Within SevenNet-0 (machine-learned potential), a (11-20) slab of O3-NaO2Ti (R-3m) (film thickness 9.0 Å) is found to have a surface formation energy of 0.7 J m-2.
Within DFT-PBE, a (0001) slab of A-gadolinium oxide (film thickness 6.0 Å) is found to have a surface formation energy of 0.7 J m-2.
In the lab, MoSSe (P3m1) shows a band gap of 1.96 eV (film, 1 layer, 13 K, scanning tunnelling spectroscopy). Within HSE06@PBE, a sheet of 3R-MoSSe (R3m) (3 layers) is found to have a theoretical band-gap energy of 0.6 eV.
magnesium cadmium oxide (MgCd2O3) (Cm) was studied in DFT-PBE, where its mean separation ⟨d⟩ between cadmium and its 4 closest neighbors equals 2.227 Å.
intermetallic Fe3Co5 (Pmm2) was studied in DFT-PBE, where its electronic density of states near the Fermi level (within about 0.4 eV) equals 0.902 states/eV per atom, its spin polarisation in the vicinity of the Fermi level equals -64.62 % and its maximum atom-resolved spin moment equals 2.721 μ_B.
A neutral P self-interstitial in calcium copper phosphide (CaCuP) (P6_3/mmc) (24-atom cell, μ_i = μ_i(pure element)) was studied in DFT-PBEsol, where its E_form equals 1.6 eV.
Experimentally, the (110) surface of GaAs (F-43m) has an electron affinity of 4.07 eV (single crystal, (110) face, photoelectric threshold minus gap). A (110) slab of zinc-blende gallium arsenide (film thickness 16.3 Å) was studied in revPBE+D3, where its electron affinity equals 3.8 eV.
Measurements on MoS2 (2H monolayer, P63/mmc) find an ionisation energy of 6.02 eV (monolayer, UPS). Within DFT-PBE, a two-dimensional crystal of 3R-molybdenum disulfide (R3m) (4 layers thick) (remark: doubtful) is found to have an E_vac − E_VBM of 5.3 eV.